* rhombohedral HgBeS2 (space group R3m): DFT (PBEsol) transverse speed of sound in a polycrystal 2.206 km/s, elastic Debye temperature 274.3 K
* orthorhombic ZnCdMg2Te4 (space group Pmm2): PET-MAD-S 1.6 (machine-learned potential) transverse speed of sound in a polycrystal 1.779 km/s, elastic Debye temperature 185.8 K
* orthorhombic AgInSe2 (silver indium selenide) (space group Pmn2_1): DFT (PBEsol) transverse speed of sound in a polycrystal 1.477 km/s, elastic Debye temperature 164.6 K [measured: AgInSe2 (chalcopyrite, I-42d): Debye temperature 138 K (single crystal); AgInSe2 (tetragonal chalcopyrite, I-42d): transverse speed of sound 1.515 km/s (ceramic, ultrasonic resonance interference)]
* rhombohedral Pt3NiBa8 (space group R-3m): DFT (PBEsol) transverse speed of sound in a polycrystal 1.108 km/s, elastic Debye temperature 106.0 K
* NaLaVO4 (space group P4/nmm): DFT (PBEsol) (remark: not the ground state) transverse speed of sound in a polycrystal 3.068 km/s, elastic Debye temperature 440.1 K
* monoclinic Sn4GeSe6 (space group C2/m): MACE-MPA-0 (machine-learned potential) transverse speed of sound in a polycrystal 1.768 km/s, elastic Debye temperature 195.3 K
* monoclinic Bi2KCsO4 (space group C2): DFT (PBEsol) transverse speed of sound in a polycrystal 1.272 km/s, elastic Debye temperature 151.2 K
* monoclinic BaGa2O4 (barium gallate) (space group C2): DFT (PBEsol) transverse speed of sound in a polycrystal 2.506 km/s, elastic Debye temperature 333.8 K